Crystal & Space group & Case & Method & Remark & Result & measured \\
\hline
NbAg & Cmme & - & r2SCAN & - & formation enthalpy 0.09 eV/atom & - \\
Co2Ni2SnSi & #26 & superlattice with 1/1 periodicity & PBEsol & - & atomic volume 11.9 Å^3/atom & - \\
TaWAs2 & #26 & superlattice with 1/1 periodicity & HSE06 & - & electronic density of states near the Fermi level (within about 0.4 eV) 0.304 states/eV per atom & - \\
BaSrOTe & #129 & superlattice with 1/1 periodicity & PBEsol & - & formation enthalpy -2.28 eV/atom & - \\
CoRhPt4 & #65 & superlattice with 1/1 periodicity & PBEsol & - & electronic density of states near the Fermi level (within about 0.4 eV) 1.253 states/eV per atom; degree of spin polarisation around EF -22.71 %; largest atomic spin magnetic moment 1.998 μ_B & - \\
CuAgAs2S2 & P21/c & 2 + 2 superlattice & PBEsol & - & calculated E_gap 0.00 eV & - \\
Ti2W4MnCo & P21/m & 2 + 2 superlattice & PBEsol & - & magnetic moment per atom 0.13 μ_B/atom & - \\
AgCu & #166 & - & r2SCAN & - & formation enthalpy 0.14 eV/atom & - \\
ZrTaSiGe3 & #25 & superlattice with 2/2 periodicity & PET-MAD-S 1.6 (machine-learned potential) & - & formation enthalpy -0.24 eV/atom & - \\
Zr4Pt4SiGe3 & #6 & - & PBEsol & - & electronic density of states near the Fermi level (within about 0.4 eV) 0.284 states/eV per atom & - \\
SrAlBi2 & #123 & - & HSE06 & - & electronic density of states near the Fermi level (within about 0.4 eV) 0.354 states/eV per atom & - \\
SnS2 & #122 & - & r2SCAN & - & atomic volume 28.8 Å^3/atom & - \\
TaNbSe2S2 & #6 & superlattice with 2/2 periodicity & HSE06+D3(BJ) & - & calculated E_gap 0.00 eV & - \\
BaSrC4 & #8 & superlattice with 1/1 periodicity & PET-OMat-S+D3(BJ) (machine-learned potential) & - & Hill shear modulus 11.14 GPa; Hill-averaged Young's modulus 30.88 GPa; highest Γ-point phonon frequency of the simulation cell 1866 cm-1; Poisson's ratio νH in the Hill approximation 0.386; longitudinal sound speed in the polycrystalline material 4.080 km/s; transverse wave speed cT in a polycrystalline solid 1.760 km/s & - \\
AuO & #12 & - & r²SCAN+D3(BJ) & - & b 3.067 angstrom; lattice constant c 6.227 angstrom; mass per unit volume 11.70 g/cc; ⟨dNN⟩ 2.019 angstrom; lattice parameter β (conventional cell) 97.57 °; Au–neighbour distance averaged over the 2 closest atoms 2.020 angstrom & - \\
Cu3FeSe4 & #215 & - & SevenNet-l3i5 (machine-learned potential) & - & longitudinal sound speed in the polycrystalline material 3.047 km/s; transverse wave speed cT in a polycrystalline solid 1.461 km/s; θD^el 174.0 K & - \\
UAs2O6 & #12 & - & r²SCAN+D3(BJ) & - & atomic volume 13.8 Å^3/atom & - \\
Ag2In & #63 & - & HSEsol & - & electronic density of states near the Fermi level (within about 0.4 eV) 0.236 states/eV per atom & - \\
Ti6GeSb & Amm2 & 1 + 1 superlattice & AM05 & - & reflectivity R(λ = 589 nm) 55.35 %; refractive index at a wavelength of 589 nm 3.074; Im(ñ) at 589 nm 3.308; refractive index at a wavelength of 193 nm 1.557; Im(ñ) at 193 nm 2.440 & - \\
Zr4Mn3Rh & #123 & - & LAK & - & magnetic moment per atom 0.85 μ_B/atom & - \\
MnCoFe2 & #123 & superlattice with 1/1 periodicity & OFR2 & - & electronic density of states near the Fermi level (within about 0.4 eV) 0.851 states/eV per atom; degree of spin polarisation around EF 14.79 %; largest atomic spin magnetic moment 2.476 μ_B & - \\
CoSnPb & #125 & superlattice with 2/2 periodicity & r2SCAN & - & mass per unit volume 11.01 g/cc; ⟨dNN⟩ 2.734 angstrom; lattice parameter a 6.439 angstrom; lattice constant c 11.20 angstrom; Sn–neighbour distance averaged over the 15 closest atoms 3.184 angstrom; Pb–neighbour distance averaged over the 15 closest atoms 3.247 angstrom & - \\
RbScSe2 & #160 & - & PBEsol & - & effective mass of electrons 0.71 m₀ & - \\
TiIr & P4/mmm & - & WC & - & electronic density of states near the Fermi level (within about 0.4 eV) 0.939 states/eV per atom & - \\
Ta2Zn3Pt3 & #25 & superlattice with 1/1 periodicity & HSE06 & - & electronic density of states near the Fermi level (within about 0.4 eV) 0.422 states/eV per atom & - \\
Ca4CdSnPb & #160 & superlattice with 1/1 periodicity & r2SCAN & - & electronic density of states near the Fermi level (within about 0.4 eV) 0.219 states/eV per atom & - \\
1T-SnSe2 & P-3m1 & - & rVV10 & doubtful: it relaxed to a cell whose proportions differ from the given one's by over 8% & atomic volume 27.0 Å^3/atom & volume 25.73 Å³/atom (diffraction) \\
CaHfSb2 & R-3m & - & HSE06 & - & electronic density of states near the Fermi level (within about 0.4 eV) 0.157 states/eV per atom & - \\
NiO & P42/mmc & - & WC & - & atomic volume 9.6 Å^3/atom & NiO (Fm-3m): volume 9.12 Å³/atom (diffraction) \\
chalcopyrite ZnSnP2 & #122 & - & PBEsol & - & direction-averaged hole mass mh (harmonic mean) 0.145 m₀ & - \\
orthorhombic HgO & - & - & r²SCAN+D3(BJ) & - & atomic volume 16.2 Å^3/atom & volume 16.07 Å³/atom (diffraction) \\
TlKS & #62 & - & rSCAN & doubtful: it includes the strain energy of another functional's geometry & formation enthalpy -0.86 eV/atom & - \\